According to HSE06, MoNi<sub>3</sub> (Pmmn, No. 59) has a V/N of 11.4 A^3/atom. Measurements on MoNi3 (Pmmn) find a volume of 11.90 Å³/atom (diffraction).

According to PBEsol, Cs<sub>2</sub>K<sub>2</sub>Mg<sub>4</sub>Sb<sub>3</sub>As (I4mm, No. 107) has a V/N of 32.5 A^3/atom.

According to OFR2, Sr2Sc2O5 (Pbam) (at 6 GPa) has a V/N of 13.4 A^3/atom.

At the PBEsol level, Y<sub>3</sub>FeGa<sub>5</sub> (P-62m, No. 189) shows a V/N of 18.7 A^3/atom.

According to r2SCAN, Pd<sub>3</sub>Zn (Fm-3m, No. 225) has a V/N of 14.7 A^3/atom.

According to PET-OMat-S+D3(BJ) (machine-learned potential), KGeBiI<sub>6</sub> (P312, No. 149) has a V/N of 43.0 A^3/atom.

At the PBEsol level, cubic Laves phase ZrMn<sub>2</sub> shows a V/N of 13.8 A^3/atom.

At the Tersoff (force field) level, 87R-SiC (R3m) (-1.5% uniaxial strain along [1-100]) shows a V/N of 10.3 A^3/atom. In experiments on unstrained SiC (R3m), the volume is 10.34 Å³/atom (diffraction).

According to r²SCANh, CaMgV2O7 (C2) has a V/N of 13.1 A^3/atom. Experiment gives CaMgV2O7 (P21/c) a volume of 12.36 Å³/atom (diffraction).

At the r2SCAN level, Ga<sub>4</sub>Si<sub>3</sub>GeO<sub>14</sub> (R-3m, No. 166) shows a V/N of 9.0 A^3/atom.

At the r2SCAN level, Cd<sub>3</sub>HgTe<sub>4</sub> (Fmm2, No. 42) shows a V/N of 35.3 A^3/atom.

According to LDA, Pd2Si (P-62m) (+0.75% uniaxial strain along [11-20]) has a V/N of 13.6 A^3/atom. Measurements on unstrained Pd2Si (P-62m) find a volume of 13.94 Å³/atom (diffraction).

At the HSE06 level, Mo<sub>4</sub>AuGeC<sub>2</sub> (P-6m2, No. 187) (-2.4% uniaxial strain along [11-20]) shows a V/N of 13.3 A^3/atom.

At the HSEsol+SOC level, PtCuGaAl (F-43m, No. 216) shows a V/N of 13.6 A^3/atom.

According to r2SCAN, Y5InN6 (P2/m) has a V/N of 14.4 A^3/atom.

According to PET-OMAD-S (machine-learned potential), V<sub>2</sub>MoGe<sub>6</sub> (C222, No. 21) has a V/N of 14.4 A^3/atom.

According to PET-OMat-S (machine-learned potential), WHfSi<sub>3</sub>C<sub>5</sub> (P3m1, No. 156) has a V/N of 12.1 A^3/atom.

According to r²SCAN+D3(BJ), GeP (P-3m1, No. 164) (remark: doubtful: it relaxed to a cell whose proportions differ from the given one's by over 8%) has a V/N of 21.4 A^3/atom. Experiment gives GeP (C2/m) a volume of 20.75 Å³/atom (90 K, diffraction).

At the SevenNet-l3i5 (machine-learned potential) level, Rb<sub>2</sub>SnSe<sub>2</sub>O<sub>8</sub> (R-3m, No. 166) shows a V/N of 17.0 A^3/atom.

At the WC level, CuIn<sub>2</sub>Bi (R3m, No. 160) (at 6 GPa) shows a V/N of 22.5 A^3/atom.

According to PBEsol, CrRh2In (I4/mmm) has a V/N of 14.7 A^3/atom.

At the PET-OMAD-S (machine-learned potential) level, Ba<sub>2</sub>Ag<sub>4</sub>Sn<sub>3</sub>As (P-4m2, No. 115) shows a V/N of 25.1 A^3/atom.

According to PBEsol, Cd<sub>2</sub>Zn<sub>8</sub>Se<sub>3</sub>STe<sub>6</sub> (Pm, No. 6) has a V/N of 26.5 A^3/atom.

According to PET-OMat-S (machine-learned potential), BaCd2Pd (Cmcm) has a V/N of 27.4 A^3/atom.